Simulation summary

ZrNa2As2 in P-3m1 by PET-OMat-S (machine-learned potential) → polycrystalline shear modulus in the Voigt-Reuss-Hill approximation 21.80 GPa, modulus of elasticity (Hill average) 52.92 GPa, C11 78.03 GPa, C12 27.81 GPa, C13 21.31 GPa, C33 26.50 GPa
In2GaB2N5 in Cm by PBEsol → polycrystalline shear modulus in the Voigt-Reuss-Hill approximation 89.23 GPa, modulus of elasticity (Hill average) 234.2 GPa, max. Γ phonon freq. (computed cell) 934.3 cm-1, Hill-averaged Poisson ratio 0.313, aggregate compressional wave velocity VP 7.146 km s⁻¹, polycrystalline transverse sound velocity 3.731 km s⁻¹
ordered AlP0.2Sb0.8 in R3m by PBEsol → polycrystalline shear modulus in the Voigt-Reuss-Hill approximation 30.67 GPa, modulus of elasticity (Hill average) 78.15 GPa, C11 102.7 GPa, C12 36.39 GPa, C13 31.90 GPa
MgCaLi2Br6 in R3 by PET-MAD-S 1.6+D3(BJ) (machine-learned potential) → polycrystalline shear modulus in the Voigt-Reuss-Hill approximation 15.97 GPa, modulus of elasticity (Hill average) 39.62 GPa, C11 45.26 GPa, C12 15.85 GPa, C13 13.55 GPa, C33 53.00 GPa
In3Cd3P3SeS2 in Cm by MACE-MPA-0 (machine-learned potential) → polycrystalline shear modulus in the Voigt-Reuss-Hill approximation 20.44 GPa, modulus of elasticity (Hill average) 54.68 GPa, max. Γ phonon freq. (computed cell) 313.1 cm-1, energy of mixing ΔE_mix (reference states: CdInPS and CdInPSe, both in space group R3m) -1.777 meV/atom, Hill-averaged Poisson ratio 0.337, aggregate compressional wave velocity VP 4.195 km s⁻¹
Sn2Pb3S4Se in R3m by PBEsol → polycrystalline shear modulus in the Voigt-Reuss-Hill approximation 32.74 GPa, modulus of elasticity (Hill average) 82.89 GPa, C11 100.5 GPa, C12 30.39 GPa, C13 46.16 GPa, C33 84.80 GPa
TiSi2-type Al2Ru, under 4 GPa by PBEsol → polycrystalline shear modulus in the Voigt-Reuss-Hill approximation 117.5 GPa, modulus of elasticity (Hill average) 294.1 GPa, Hill-averaged Poisson ratio 0.252, aggregate compressional wave velocity VP 7.440 km s⁻¹, polycrystalline transverse sound velocity 4.286 km s⁻¹, Debye temperature derived from elastic moduli 596.3 K; vs lab value: Al2Ru (orthorhombic TiSi2 type, Fddd) at ambient pressure: Debye temperature 520 K (ceramic, from elastic constants, ultrasonic pulse echo)
InAl2Se2S2 in Cm by PET-OMat-S (machine-learned potential) → polycrystalline shear modulus in the Voigt-Reuss-Hill approximation 29.46 GPa, modulus of elasticity (Hill average) 72.72 GPa, max. Γ phonon freq. (computed cell) 326.8 cm-1, Hill-averaged Poisson ratio 0.234, aggregate compressional wave velocity VP 4.399 km s⁻¹, polycrystalline transverse sound velocity 2.592 km s⁻¹
TiTa2N3 in Cm by PET-OMAD-S (machine-learned potential) → polycrystalline shear modulus in the Voigt-Reuss-Hill approximation 199.3 GPa, modulus of elasticity (Hill average) 487.6 GPa, Hill-averaged Poisson ratio 0.223, aggregate compressional wave velocity VP 6.772 km s⁻¹, polycrystalline transverse sound velocity 4.042 km s⁻¹, Debye temperature derived from elastic moduli 613.1 K
ZnPd2Hf3 in P4mm by MACE-MPA-0 (machine-learned potential) → polycrystalline shear modulus in the Voigt-Reuss-Hill approximation 35.85 GPa, modulus of elasticity (Hill average) 98.43 GPa, C11 188.5 GPa, C12 93.59 GPa, C13 123.2 GPa, C33 126.7 GPa
Ba2IrPdO6 in Fm-3m by PBEsol (remark: not the ground state; doubtful) → polycrystalline shear modulus in the Voigt-Reuss-Hill approximation 44.88 GPa, modulus of elasticity (Hill average) 121.4 GPa, C11 179.1 GPa, C12 116.4 GPa, C44 57.11 GPa, Hill-averaged Poisson ratio 0.353
AuPd7 in C2/m by PET-MAD-S 1.6 (machine-learned potential) → polycrystalline shear modulus in the Voigt-Reuss-Hill approximation 39.00 GPa, modulus of elasticity (Hill average) 108.1 GPa, max. Γ phonon freq. (computed cell) 209.8 cm-1, mixing enthalpy (reference states: Pd and Au, both in space group P63/mmc) -7.342 meV/atom, Hill-averaged Poisson ratio 0.386, aggregate compressional wave velocity VP 4.060 km s⁻¹
Tl2Al3P3S3 in Pm by PET-OMAD-S+D3(BJ) (machine-learned potential) → polycrystalline shear modulus in the Voigt-Reuss-Hill approximation 19.65 GPa, modulus of elasticity (Hill average) 51.79 GPa, Hill-averaged Poisson ratio 0.318, aggregate compressional wave velocity VP 4.015 km s⁻¹, polycrystalline transverse sound velocity 2.076 km s⁻¹, Debye temperature derived from elastic moduli 245.2 K
RuFePd2Sr2Ge4 in C222 by SevenNet-l3i5 (machine-learned potential) → polycrystalline shear modulus in the Voigt-Reuss-Hill approximation 29.55 GPa, modulus of elasticity (Hill average) 78.11 GPa, max. Γ phonon freq. (computed cell) 213.3 cm-1, energy of mixing ΔE_mix (reference states: SrPdRuGe2 and SrPdFeGe2, both in space group I-4m2) 3.041 meV/atom, Hill-averaged Poisson ratio 0.322, aggregate compressional wave velocity VP 3.985 km s⁻¹
Au5PtCr2 in I4/mmm by PET-OMat-S (machine-learned potential) → polycrystalline shear modulus in the Voigt-Reuss-Hill approximation 31.91 GPa, modulus of elasticity (Hill average) 87.78 GPa, C11 157.0 GPa, C12 88.32 GPa, C13 107.9 GPa, C33 134.9 GPa
ordered SnS0.8Te0.2 in R-3m by PBEsol → polycrystalline shear modulus in the Voigt-Reuss-Hill approximation 32.24 GPa, modulus of elasticity (Hill average) 81.57 GPa, C11 100.1 GPa, C12 31.34 GPa, C13 44.67 GPa, C33 79.28 GPa
HgPb2MgTe4 in P2/m by PBEsol → polycrystalline shear modulus in the Voigt-Reuss-Hill approximation 17.68 GPa, modulus of elasticity (Hill average) 47.27 GPa, Hill-averaged Poisson ratio 0.337, aggregate compressional wave velocity VP 3.000 km s⁻¹, polycrystalline transverse sound velocity 1.488 km s⁻¹, Debye temperature derived from elastic moduli 160.2 K
Ru2NbTi in P4/mmm by PET-OMAD-S (machine-learned potential) → polycrystalline shear modulus in the Voigt-Reuss-Hill approximation 69.09 GPa, modulus of elasticity (Hill average) 188.0 GPa, C11 324.9 GPa, C12 160.1 GPa, C13 187.8 GPa, C33 305.2 GPa
ordered Mg1.5Zn0.5In in P4/mmm by PET-OMat-S (machine-learned potential) (remark: doubtful: it relaxed to a cell whose proportions differ from the given one's by over 8%) → polycrystalline shear modulus in the Voigt-Reuss-Hill approximation 9.04 GPa, modulus of elasticity (Hill average) 25.26 GPa, C11 52.05 GPa, C12 29.85 GPa, C13 40.14 GPa, C33 47.08 GPa
ZrS2 in C2/m by PBEsol → polycrystalline shear modulus in the Voigt-Reuss-Hill approximation 30.98 GPa, modulus of elasticity (Hill average) 76.52 GPa, Hill-averaged Poisson ratio 0.235, aggregate compressional wave velocity VP 4.798 km s⁻¹, polycrystalline transverse sound velocity 2.824 km s⁻¹
Zn4Hg4Se7S in P1 by Stillinger-Weber (force field) → polycrystalline shear modulus in the Voigt-Reuss-Hill approximation 23.49 GPa, modulus of elasticity (Hill average) 62.41 GPa, max. Γ phonon freq. (computed cell) 418.0 cm-1, energy of mixing ΔE_mix (reference states: HgZnS2 and HgZnSe2, both in space group Pna21) 1.200 meV/atom, Hill-averaged Poisson ratio 0.329, aggregate compressional wave velocity VP 3.663 km s⁻¹
Zr2Nb2CN in P2/m by SevenNet-0 (machine-learned potential) → polycrystalline shear modulus in the Voigt-Reuss-Hill approximation 52.39 GPa, modulus of elasticity (Hill average) 142.2 GPa, Hill-averaged Poisson ratio 0.357, aggregate compressional wave velocity VP 5.762 km s⁻¹, polycrystalline transverse sound velocity 2.715 km s⁻¹, Debye temperature derived from elastic moduli 366.0 K
Cu2AuPd5 in I4/mmm by EAM (force field) → polycrystalline shear modulus in the Voigt-Reuss-Hill approximation 47.05 GPa, modulus of elasticity (Hill average) 129.3 GPa, C11 247.5 GPa, C12 108.2 GPa, C13 153.9 GPa, C33 207.4 GPa
Os2TiGe in Fm-3m by HSE06 → polycrystalline shear modulus in the Voigt-Reuss-Hill approximation 151.8 GPa, modulus of elasticity (Hill average) 388.2 GPa, C11 513.0 GPa, C12 182.5 GPa, C44 143.4 GPa, Hill-averaged Poisson ratio 0.279